formula  symmetry  system  method  volume [Å^3/atom]  observed
CuMo17N36  R3m  -  r2SCAN  9  -
Ni2ZnSn  Fm-3m  -  r2SCAN  13  -
sodium ditellurite (Na2Te2O5)  C2/c  -  r2SCAN  15  volume 15.02 Å³/atom (diffraction)
BiSiSe3  P-31m  -  HSE06+D3  26  -
Sr6CdHf(BO3)6  R-3  -  r2SCAN  13  -
Sr16Co7ScNb8O48  Fm-3m  -  HSE06  12  -
Y4ZnI5  C2/m  -  r²SCAN+rVV10  33  -
TiPdGe  Pnma  -  r2SCAN  15  TiPdGe (P-62m): volume 15.52 Å³/atom (293 K, diffraction)
Y15Ag16SbSe32  P1  -  PBEsol  24  -
Ti3Pd7  P4/mmm  -  r2SCAN  15  -
BaCu4S4  P-3m1  -  r²SCANh  18  -
MgRuSn2  Cmcm  -  r²SCAN+rVV10  20  -
Rb2AgNbSe4  Fddd  -  r²SCAN+rVV10  32  volume 32.20 Å³/atom (diffraction)
ordered HgSe0.25S0.75  P-43m  -  r2SCAN  27  -
Zr4C3N  R-3m  -  r2SCAN  13  -
NbRu35  P-6m2  treated as non-magnetic  r2SCAN  14  -